Computed values

Q: What does PET-OMAD-S+D3(BJ) (machine-learned potential) give for WMo₂Si₆ (space group C222, orthorhombic)?
A: The softest optical mode frequency at q = 0 (negative if unstable) is 166.1 cm-1.

Task: estimate the DFT-PBE result for Sb substituting for Sn in TiSnO4 (space group I-4m2) (1 in 5) (remark: doubtful: the moment doesn't fit the electron count, so bands are partly filled on this k-mesh).
Answer: net μ_spin per cell 0.703 Bohr magnetons and maximum spin magnetic moment on a single atom 0.132 Bohr magnetons

Q: What does revPBE give for a (100) slab of ordered PbSe₀.₆Te₀.₄ (space group C2/m, monoclinic) (film thickness 19.4 Å)?
A: The E_vac − E_VBM is 4.35 eV.

Task: estimate the DFT-PBEsol result for Cd2SeTe (space group P3m1).
Answer: G_H 13.99 GPa, isotropic Young's modulus in the Voigt–Reuss–Hill (VRH) scheme 38.06 GPa, elastic stiffness constant C11 65.12 GPa, elastic stiffness constant C12 37.89 GPa, elastic stiffness constant C13 32.01 GPa and elastic stiffness constant C33 75.39 GPa

Q: What does DFT-r2SCAN give for a Bi_Ge center in IrPdGe (space group P4/nmm, tetragonal) (1 out of 8)?
A: The electronic density of states near the Fermi level (within about 0.4 eV) is 0.626 states/eV per atom.

Q: What does DFT (LDA) give for a 2D slab of MoSeTe (remark: doubtful)?
A: The electron affinity χ is 5.07 eV.

Q: What does DFT (LDA) give for P substituting for Se (next to 3 Sc) in Pb2Sc2Se5 (space group P-3m1) (1 in 20) (remark: doubtful: it includes the strain energy of another functional's geometry)?
A: The energy of substitution is 2.47 eV.

Task: estimate the RPBE result for a Ti_La center in LaCuOSe (space group P4/nmm, tetragonal) (1 out of 8) (remark: doubtful: it includes the strain energy of another functional's geometry).
Answer: energy of substitution 2.71 eV

Q: What does DFT (LDA) give for a slab model of the (001) surface of Au (film thickness ~10 Å)?
A: The workfunction is 5.45 eV.

Q: What does DFT-PBE give for Cl substituting for S in HgAl2S4 (space group P-42m) (6.25% Cl)?
A: The lattice constant a is 5.231 Å, the c lattice constant is 6.166 Å, the average distance from the impurity site to the 3 nearest atoms is 2.647 Å and the change in cell volume per atom is 3.755 %.

Task: estimate the WC result for a (010) slab of In₂AlAs₃ (space group Imm2, orthorhombic) (film thickness 6.3 Å).
Answer: E_vac − E_VBM 4.95 eV

Q: What does PBEsol+D3(BJ) give for a Ge_Al center in ordered In₀.₅GaAl₀.₅O₃ (space group R3, rhombohedral) (1 out of 4) (remark: doubtful: it includes the strain energy of another functional's geometry)?
A: The energy of substitution is 4.59 eV.

Task: estimate the rev-vdW-DF2 result for ordered GeS₀.₂₅Se₀.₇₅ (space group Pmc2₁, orthorhombic).
Answer: electron band mass 0.23 m_e

Q: What does PBE0@PBE give for In₆Se₅S (space group Cm, monoclinic)?
A: The computed electronic band gap is 1.72 eV.

Task: estimate the DFT (LDA) result for InGaPAs (space group Pmm2).
Answer: bulk modulus B_0 72 GPa

Task: estimate the RPBE+D3 result for Ba₄Cl₃F₅ (space group Pm, monoclinic) (remark: doubtful: it includes the strain energy of another functional's geometry).
Answer: formation energy per atom -3.33 eV atom⁻¹

Q: What does DFT (LDA) give for a (010) slab of ordered Hf₀.₅Ti₀.₅Si (space group P2₁/m, monoclinic) (film thickness 7.3 Å)?
A: The computed electronic band gap is 0.00 eV.

Task: estimate the PET-MAD-S 1.6 (machine-learned potential) result for a (112̄0) slab of ordered MgS₀.₅Se₀.₂₅Te₀.₂₅ (space group P3m1, trigonal) (film thickness 6.3 Å).
Answer: E_surf 0.49 J m-2

Task: estimate the PET-OMAD-S (machine-learned potential) result for AlSb (space group F4̄3m, cubic).
Answer: formation energy per atom -0.12 eV atom⁻¹
When AlSb (F-43m) is measured, the formation enthalpy is -12.44 kcal/mol (sphalerite, 298 K, extrapolated from 800 K with constant ΔCp, solid-electrolyte emf).

Q: What does WC give for TiBiRu₂O₆ (space group R3, rhombohedral)?
A: The magnetization M is 0.00 μ_B/atom.

Task: estimate the PET-OMat-S (machine-learned potential) result for YHfZrTi (space group Cm, monoclinic).
Answer: bulk modulus B_0 70 GPa

Q: What does DFT-PBE give for the (110) surface of W (space group Im-3m) (6.7 Å film)?
A: The workfunction is 4.91 eV.
Experimentally, the (110) surface of W (Im-3m) has a work function of 5.1 eV (single crystal, (110) face, relative to W foil reference taken as 4.55 eV).

Q: What does DFT-PBE give for 1T-PtSe₂?
A: The DOS at E_F is 0.264 states/eV per atom and the Fermi velocity averaged over the Fermi surface is 3.984 10⁵ m/s.

Q: What does DFT-r2SCAN give for GaAl₂PSbAs (space group P1, triclinic)?
A: The formation energy per atom is -0.47 eV atom⁻¹.

Task: estimate the DFT-r2SCAN result for Ta₂W₃N₅ (space group P6̄m2, hexagonal).
Answer: electronic density of states near the Fermi level (within about 0.4 eV) 0.372 states/eV per atom

Task: estimate the DFT (LDA) result for a neutral Mo-on-Se antisite in 2H-MoSe2 (space group P63/mmc) (under +3.6% of biaxial strain in the (0001) plane, 24-atom cell).
Answer: maximum spin magnetic moment on a single atom 1.699 Bohr magnetons

Q: What does PBE+U give for BaPb₃Ti₄O₁₂ (space group I4mm, tetragonal) (remark: doubtful: it includes the strain energy of another functional's geometry)?
A: The formation energy referenced to the P4mm phases of PbTiO₃ and BaTiO₃ is 2.414 meV per atom.

Q: What does DFT-PBE give for the (10-10) surface of Rb2SnF6 (space group P-3m1) (10.7 Å film)?
A: The electron affinity χ is 2.04 eV.

Q: What does DFT-PBEsol give for a Te_As center in a sheet of Fe₂AsI (doped with 25% tellurium)?
A: The electronic density of states near the Fermi level (within about 0.4 eV) is 0.577 states/eV per atom, the degree of spin polarisation around E_F is -23.30 %, the net μ_spin per cell is 22.66 Bohr magnetons and the maximum spin magnetic moment on a single atom is 2.708 Bohr magnetons.

Task: estimate the DFT-PBEsol result for a (110) slab of beta-CsCl (film thickness 7.3 Å).
Answer: computed electronic band gap 4.02 eV
Experimentally, bulk CsCl (CsCl type, Pm-3m) has a band gap of 8.3 eV (mostly low-temperature values).

Task: estimate the DFT-r2SCAN result for a (111) slab of Ta₃Cu (space group Pm3̄m, cubic) (film thickness 7.0 Å).
Answer: electronic density of states near the Fermi level (within about 0.2 eV) 0.954 states/eV per atom

Task: estimate the HSE06@PBE result for a (110) slab of zinc-blende GaP (film thickness 11.6 Å).
Answer: electron affinity χ 4.00 eV
Measurements on it find an electron affinity of 3.74 eV ((110) face, photoemission ionisation energy less the band gap).